{"compound": "(001) cobalt surface", "space_group": "Fd-3m", "system": "6.0 Å film", "method": "DFT-PBEsol", "E_vac − E_F [eV]": 3.49, "experiment": "Co (phase not stated): work function 5 eV (clean surface in vacuum)"}
{"compound": "WSeTe", "space_group": "P63mc", "system": "2D slab, 1 layer", "method": "rVV10", "cleaving energy [J/m2]": 0.48}
{"compound": "RuCo6", "space_group": "C2/m", "system": "Al substituting for Co (next to 10 Co and 2 Ru), 16.7% Al", "method": "DFT-PBEsol", "D(E) averaged from about 0.4 eV below to about 0.4 eV above E_F [states/eV per atom]": 1.317, "electron spin polarization in an energy window around E_F [%]": -19.39, "max. atomic spin moment m_s [μ_B]": 1.401}
{"compound": "D022-TiGa3", "space_group": "I4/mmm", "system": "(100) surface, 3.8 Å film", "method": "DFT-PBEsol", "remark": "doubtful", "D(E) averaged from about 0.2 eV below to about 0.2 eV above E_F [states/eV per atom]": 0.710}
{"compound": "(11-20) CuPt-ordered In0.5Ga0.5Sb surface", "system": "6.6 Å film", "method": "DFT-PBEsol", "E_vac − E_F [eV]": 4.53}
{"compound": "(10-10) Hf2ZrCN2 surface", "space_group": "P-3m1", "system": "11.3 Å film", "method": "DFT (r2SCAN)", "E_vac − E_F [eV]": 3.81}
{"compound": "zinc-blende AlP", "space_group": "F-43m", "system": "(110) surface, 9.7 Å film", "method": "PBEsol+D3(BJ)", "calculated E_g^dir [eV]": 1.187, "experiment": "bulk AlP (zincblende, F-43m): smallest direct gap 3.63 eV (at zone centre, extrapolated to 0 K)"}
{"compound": "LiF", "space_group": "Fm-3m", "system": "(110) surface, 10.1 Å film", "method": "DFT-PBE", "conduction band minimum below the vacuum level [eV]": 1.09, "experiment": "LiF (Fm-3m): electron affinity 1 eV (nanostructure, 15 nm nanocrystalline film on Si(001), not epitaxial, (e)"}
{"compound": "ScNbSe4", "space_group": "P2/m", "system": "2D slab, 2 layers", "method": "rVV10", "D(E) averaged from about 0.2 eV below to about 0.2 eV above E_F [states/eV per atom]": 0.174}
{"compound": "(001) TiNbN2 surface", "space_group": "I41/amd", "system": "6.4 Å film", "method": "optB88-vdW", "calculated VBM–CBM gap [eV]": 0.00}
{"compound": "ordered Ga0.5Al0.5N", "space_group": "P3m1", "method": "DFT (r2SCAN)", "ε_∞ (isotropic average)": 4.757, "mean long-wavelength refractive index": 2.181, "n_e − n_o": 0.034, "experiment": "Ga0.5Al0.5N (alloy, P63mc): electronic permittivity 4.4 (film, in the basal plane, infrared ellipsometry)"}
{"compound": "(11-20) KCaCO3F surface", "space_group": "P-6m2", "system": "12.7 Å film", "method": "hybrid DFT (HSE06)", "E_vac − E_VBM [eV]": 7.08}
{"compound": "TiFeSb4", "space_group": "I422", "system": "(100) surface, 10.0 Å film", "method": "DFT-PBE", "D(E) averaged from about 0.2 eV below to about 0.2 eV above E_F [states/eV per atom]": 0.704, "electron spin polarization in an energy window around E_F [%]": -10.98, "max. atomic spin moment m_s [μ_B]": 2.615}
{"compound": "ordered ZnS0.5Se0.5", "space_group": "P3m1", "system": "under -3% of biaxial strain in the (0001) plane", "method": "hybrid DFT (HSE06)", "calculated width of the largest electronic gap close to E_F [eV]": 2.575, "calculated HOMO-LUMO energy gap ΔE_HL [eV]": 2.575}
{"compound": "ordered Hf0.5Zr0.5SiO4", "space_group": "I-4", "system": "Ge-on-Si substitution (Ge_Si) (site 1 of 2), 1 in 4", "method": "PET-OMat-S+D3(BJ) (machine-learned potential)", "substitution energy E_sub [eV]": 3.26}
{"compound": "γ-TiCu", "space_group": "P4/nmm", "system": "(101) surface, 11.1 Å film", "method": "DFT-PBE", "surface energy σ [J/m2]": 2.15}